Computed values

Formula, Space group, Case, Functional, Remark, Result, experimental value
alpha-CsSnI₃, #221, -, DFT-PBE, -, formation enthalpy -1.08 eV per atom, -
rhombohedral Ga₄B₃Sb₇, #160, -, PET-OMat-S (machine-learned potential), -, cell volume per atom 24.7 Å3/atom, -
tetragonal TiMoN (titanium molybdenum nitride), #119, -, DFT-PBEsol, -, formation enthalpy -0.97 eV per atom, -
rhombohedral AgBiSe2, R-3m, -, mBJ, -, theoretical minimum direct energy gap 1.407 eV, -
tetragonal Pb₂ZrTiO₆ (lead zirconium titanium oxide), #107, "+2% biaxial strain in (100), no Poisson relaxation", DFT-PBEsol, -, total energy per atom referenced to zero strain 7.997 meV per atom; ⟨σ_∥⟩ (tension positive) 4.864 GPa, -
LiMg, P-6m2, +0.75% biaxial strain in the (10-10) plane, DFT-PBE, without LO-TO splitting, top zone-centre optical mode 298 cm-1, -
rhombohedral ScZnInO₄ (scandium zinc indium oxide), #160, +3% isotropic strain within the (0001) plane, DFT (LDA), -, total energy per atom referenced to zero strain 21.15 meV per atom; ⟨σ_∥⟩ (tension positive) 8.631 GPa, -
B2 ScPt, Pm-3m, -, DFT-PBE, -, cell volume per atom 18.0 Å3/atom, volume = 17.45 Å³/atom (diffraction)
monoclinic Ti-W-Sn compound TiWSn₆, #12, -, DFT-PBEsol, doubtful: it includes the strain energy of another functional's geometry, formation enthalpy 0.28 eV per atom, -
rhombohedral Bi₂RuFeO₆ (bismuth ruthenium iron oxide), #146, "uniaxially strained by +1.6% along [0001], zero transverse strain", DFT-PBE, doubtful, net spin moment 0.48 μB per atom, -
rhombohedral Al₂AsSb, #160, -, HSE06@PBE, -, theoretical energy band gap 0.98 eV, -
tetragonal W₃MoGe₃Si₅, #99, "+2.4% biaxial strain in (001), no Poisson relaxation", DFT-PBEsol, -, nearest-neighbor distance averaged over all atoms 2.609 Å; shortest Si–X distance (X in the first shell) 2.575 Å; maximum first-shell bond length around silicon 2.729 Å, -